First-principles data

DFT-r2SCAN run on Zr₂CdZn₂ intermetallic (space group I4/mmm, #139) finished: energy of formation = -0.20 eV per atom
DFT-r2SCAN run on NbPS (space group Immm, #71) finished: net moment = 0.00 μB per atom
DFT-r2SCAN run on β-La₂WO₆ (space group P2₁2₁2₁, #19) finished: net moment = 0.00 μB per atom
an optimally tuned hybrid (PBE-based) run on yttrium nitrate (space group P2₁/c, #14) finished: tuned share of exact exchange at short range = 36.3 %, spread of the Wannier function that it's tuned on = 1.67 Å²
DFT-r2SCAN run on Ru₃PdGa₄ intermetallic (space group P4/mmm, #123) finished: energy of formation = -0.42 eV per atom
DFT-HSE06 run on chromium tantalate (space group I4₁md, #109) finished: theoretical band gap = 4.03 eV [observed: CrTaO4 (alloy, P42/mnm): band gap = 2.82 eV (UV-vis diffuse reflectance)]
DFT-r2SCAN run on manganese indium carbide Mn₃InC (space group Pm3̄m, #221) finished: energy of formation = -0.11 eV per atom
DFT-r2SCAN run on LaIr₂Ga₃ intermetallic (space group Cmcm, #63), (100)-oriented surface finished: surface energy = 1.23 J/m²
DFT-r2SCAN run on RhPt₅ intermetallic (space group P4/mmm, #123) finished: net moment = 0.00 μB per atom
DFT-r2SCAN run on Sr₂(CN₂)F₂ (space group P3̄m1, #164) finished: energy of formation = -2.37 eV per atom
DFT-r2SCAN run on ScNbFe₄ intermetallic (space group F4̄3m, #216) finished: density = 7.10 g/cm³, energy above competing phases = 7 meV/atom, cohesive energy = 4.96 eV/atom, states at Fermi level = 0.70 per eV per atom
DFT-r2SCAN run on Ca₂SBr₂ (space group P3̄m1, #164) finished: volume = 29.3 Å³ per atom
DFT-HSE06 run on HfV2O6 (space group C2/m) finished: theoretical band gap = 2.97 eV
DFT-r2SCAN run on trirutile V₂WO₆ finished: bulk modulus = 223 GPa
DFT-r2SCAN run on ScPdGa (space group Pnma) finished: theoretical band gap = 0.00 eV
r2SCAN+U run on aluminum vanadium molybdenum oxide AlVMoO₇ (space group Pnma, #62) finished: density = 3.38 g/cm³, energy above competing phases = 0 meV/atom